Calculations on cubic magnesium methanide (Mg2C) [Fm-3m] with MS2 yield a volume of 13.2 Å3/atom. Calculations on LiZnSb [F-43m] with GGA-PBEsol yield a G_Hill of 28.97 GPa, a Young's modulus E in the Hill approximation of 72.20 GPa, an elastic tensor component C11 of 76.86 GPa, an elastic tensor component C12 of 32.60 GPa and an elastic tensor component C44 of 34.70 GPa. With sX-LDA, we obtain for NiSnSb [F-43m] a mean density of states in a window of roughly ±0.2 eV centred on E_F of 0.517 states/eV per atom and an avg. Fermi velocity v_F of 8.546 10⁵ m/s. With GGA-PBEsol, we obtain for Ti4Ru3Ag [Pmmm] (on the lattice of Ti4Ru3Cu) a mean density of states in a window of roughly ±0.2 eV centred on E_F of 0.667 states/eV per atom. Calculations on SnTe2 [I4/mmm] with rVV10 yield a volume of 33.4 Å3/atom. With CHGNet 0.3.0+D3(BJ) (machine-learned potential), we obtain for tetragonal CuGaI4 [I-4] (under 1 GPa pressure) (remark: without LO-TO splitting) a highest optical phonon frequency at Γ of 166 1/cm. With HSE06+BSE, we obtain for BaSr2ZnSi2O8 [P-3m1] a 589 nm refractive index with excitonic contributions included of 1.851. With GGA-PBEsol, we obtain for triclinic SiCO4 [P1] a volume of 11.9 Å3/atom. With HSE06, we obtain for L12 ZrRh3 [Pm-3m] (remark: without LO-TO splitting) a highest optical phonon frequency at Γ of 219 1/cm. Calculations on trigonal dilithium hexafluorozirconate with r²SCAN yield a mass density of 3.692 g/cm^3, a mean NN distance of 2.007 Å, a cell parameter a of 4.951 Å, a length of lattice vector c of 4.641 Å and an average bond length from Li to its 6 closest atoms of 2.005 Å. Experiment gives it a = 4.973, c = 4.658 Å (diffraction). Calculations on cubic BaSrAuSb [F-43m] with WC yield an electron band mass of 0.15 m_0. Calculations on rock salt indium monophosphide with r²SCAN yield a bulk modulus K of 84 GPa. In experiments on it, the bulk modulus is 130 GPa (NaCl, high-pressure phase, extrapolated to zero pressure, ADXD).